DFT results

Crystal; Symmetry; Case; Method; Result; expt.
Ti2La3N3O4; I-4m2; -; vdW-DF-cx; theoretical smallest direct gap 1.027 eV; -
cubic perovskite rubidium lead tribromide; -; -; GW (G₀W₀@PBE); theoretical smallest direct gap 2.562 eV; -
wolframite-type scandium tantalate; -; ε_[001] = +1.5%, uniaxial; GLLB-SC; theoretical smallest direct gap 6.868 eV; -
ordered CdSe0.4Te0.6; I-4m2; -; HSEsol; theoretical smallest direct gap 1.276 eV; -
rutile ferrous fluoride; -; -; HSE06; "theoretical smallest direct gap 3.773 eV; largest spin moment on one atom 3.451 μB"; ordered moment = 4.05 μB (rutile, powder, for Fe, neutron diffraction)
monoclinic AlGaO3; C2/m; +1.6% [100] uniaxial strain, lateral dimensions fixed; HSEsol; theoretical smallest direct gap 5.200 eV; AlGaO3 (alloy, R-3c): band gap = 6.45 eV (film, XPS energy-loss onset)
SrSnHfZrO6; R3m; -; rSCAN; theoretical smallest direct gap 3.810 eV; -
In3Al2N5; Imm2; -; PBE; theoretical smallest direct gap 0.769 eV; Al0.40In0.60N (alloy, P63mc): optical gap = 2.3 eV (film, 298 K, apparent gap, high residual carrier concentration, optical transmittance)